Computed values

orthorhombic NdMg2Pt3In3 (Amm2, no. 38); r2SCAN; density: 9.96 g/cm³; energy above competing phases: 62 meV/atom; states at Fermi level: 0.39 per eV per atom
tetragonal La2Ti2Sb2O3 (I4/mmm, no. 139); r2SCAN (remark: the magnetic order is undecided); net magnetic moment: 0.13 μB/atom
tetragonal Mn5GeTe3 (P4/nmm, no. 129); r²SCAN+rVV10; volume: 24.8 Å³/atom
trigonal K3Fe2Cl9 (P-3m1, no. 164); r²SCAN+U+rVV10; net magnetic moment: 0.00 μB/atom
monoclinic NaOsO3 (P21/m, no. 11), spin-restricted; r2SCAN; formation energy: -1.42 eV/atom
tetragonal LiInSiTe4 (I-4, no. 82); r2SCAN; formation energy: -0.48 eV/atom
orthorhombic KNaCr2S4 (Imma, no. 74); PBE; computed least direct gap: 0.87 eV
hexagonal SbF5 (P63/mmc, no. 194); r²SCAN+rVV10; volume: 15.7 Å³/atom
Y7Rh3 (P63mc); PBE; density: 5.93 g/cm³; energy above competing phases: 1 meV/atom; cohesive energy: 5.24 eV/atom; states at Fermi level: 0.71 per eV per atom
Ca2Ir3Pt3B4 (P6/mmm); r2SCAN; volume: 13.7 Å³/atom
NiFeSiO4 (Imma); r2SCAN; largest atomic moment: 3.45 μB; magnetisation: 1.04 T; size of the spin polarisation at Fermi level: 100 %; lead of parallel spins over the best other order: 5 meV per magnetic atom
cubic Rb2NaCuCl6 (Fm-3m, no. 225); HSE06; net magnetic moment: 0.00 μB/atom
tetragonal NdRh6InB2 (P4/mmm, no. 123); r2SCAN; volume: 14.5 Å³/atom
monoclinic Sr2NiUO6 (P21/c, no. 14); r²SCAN+U; formation energy: -3.02 eV/atom
RbClO4 (F-43m); PBE; volume: 23.0 Å³/atom; vs experiment: RbClO4 (Pnma): volume = 16.82 Å³/atom (diffraction)
Na4Cu2Se3 (I4/mmm); HSE06; net magnetic moment: 0.00 μB/atom
orthorhombic NiFeVO4 (Imma, no. 74); r²SCAN+U; net magnetic moment: 0.14 μB/atom; vs experiment: NiFeVO4 (spinel, Fd-3m): saturation moment per atom = 0.1 μB (0 K)
trigonal Ca2H2O (P-3m1, no. 164); r²SCAN+rVV10; density: 2.52 g/cm³; cohesive energy: 4.06 eV/atom
RbKO (P4/nmm), gap: HSE06, wavelength: 589, thickness: 500; r²SCAN with independent particles and HSE06's gap, at long wavelengths; long-wave refractive index by independent particles: 1.75; long-wave birefringence by independent particles: 0.040
monoclinic RbBaNiO3 (C2/m, no. 12); r²SCAN+U; formation energy: -1.78 eV/atom
KGdO2 (R-3m); r2SCAN; volume: 16.6 Å³/atom
orthorhombic BaZnOS (Cmcm, no. 63); DD-RSH-CAM with spin-orbit coupling; computed band gap: 4.17 eV; vs experiment: band gap = 3.9 eV (powder, diffuse reflectance)
cubic Cu4TiSe4 (P-43m, no. 215); HSEsol; computed band gap: 2.15 eV; vs experiment: smallest direct gap = 1.35 eV (cubic, Cu-disordered, powder, UV-Vis spectrophotometry)
wurtz-kesterite Ag2FeSiS4; r2SCAN; net magnetic moment: 0.00 μB/atom